We ran r2SCAN on monoclinic In₃Al₂P₅ [Cm, #8] and found that its hole mass (harmonic mean over directions) is 0.287 m_e. We ran r2SCAN+D3(BJ) on a nanosheet of monoclinic MoReS₂Se₂ [Pm, #6] (2 layers) and found that its mean distance to the nearest neighbour is 2.422 Å, its height between the outermost atoms is 9.830 Å and its mean spacing of the layers is 6.404 Å. When a nanosheet of rhombohedral NbSeTe [R3m, #160] (1 layer) is calculated with HSE06+D3(BJ), the theoretical band gap is 0.00 eV. When a neutral W vacancy (next to 4 Mo and 4 W) in orthorhombic W₂Mo [Cmmm, #65] (24-atom cell, W-rich) is calculated with PBEsol, the formation energy is 3.51 eV. When Hg substituting for B in rhombohedral RbZn₂BO₃Cl₂ [R32, #155] (1 in 4) is calculated with r2SCANh, the theoretical widest gap near the Fermi level is 2.925 eV, the theoretical gap between filled and empty levels is 1.608 eV, the net spin moment of the cell is 1 μB and the largest spin moment on one atom is 0.571 μB. Experimentally, undoped RbZn2BO3Cl2 (R32) has an optical gap of 6.25 eV (UV absorption edge). When a (110)-cut slab of Y₃ScIn₄ (about 10 Å thick, with Zn for the outermost In) is calculated with LDA, the density of states within about 0.2 eV of the Fermi level is 1.125 states/eV per atom. We ran PBEsol on a (010)-oriented surface of monoclinic In₂Au₂Sn [P2₁/m, #11] (4.7 Å film) and found that its surface energy is 0.72 J/m2. We ran EAM (force field) on a (11-20)-oriented surface of rhombohedral CoPdNi₃ [R3m, #160] (5.1 Å film) and found that its surface energy is 1.90 J/m2. We ran HSE06 on Al substituting for Ga (next to 3 Pd, 2 Pt and 6 Ti) in Ti2PtPdGa2 [P-6m2] (1 in 12) and found that its substitution energy is -0.15 eV. When a (001)-oriented surface of cubic PdNi₄S₈ [F-43m, #216] (14.2 Å film) is calculated with PET-OMat-S (machine-learned potential), the surface energy is 0.34 J/m2. We ran r2SCAN on a neutral Na vacancy in monoclinic NaC₂O₂ [P2₁/c, #14] (40-atom cell) and found that its net spin moment of the cell is 1 μB and its largest spin moment on one atom is 0.061 μB. We ran r2SCAN on a (010)-oriented surface of orthorhombic NiB (nickel monoboride) [Pnma, #62] (8.9 Å film) and found that its mean distance to the nearest neighbour is 1.921 Å, its distance between the film's outermost nuclei is 7.266 Å and its shortest distance between two atoms is 1.762 Å. We ran r2SCAN on triclinic MoW₈Ir₃Pt₃Al₉ [P1, #1] and found that its density is 13.60 g/cm³, its mean distance to the nearest neighbour is 2.511 Å, its lattice constant a is 6.959 Å, its lattice constant b is 6.967 Å, its lattice constant c is 8.629 Å and its mean distance from Mo to its 12 nearest neighbours is 2.821 Å. We ran r2SCAN on Nb2Mo3 [R-3m] and found that its density of states within about 0.2 eV of the Fermi level is 0.533 states/eV per atom. We ran r2SCAN on trigonal TaNbN [P-3m1, #164] and found that its lattice constant a is 3.097 Å and its lattice constant c is 9.750 Å. We ran HSE06 on a neutral Zr vacancy in trigonal Zr₂N [P-3m1, #164] (27-atom cell) and found that its density of states within about 0.4 eV of the Fermi level is 0.530 states/eV per atom.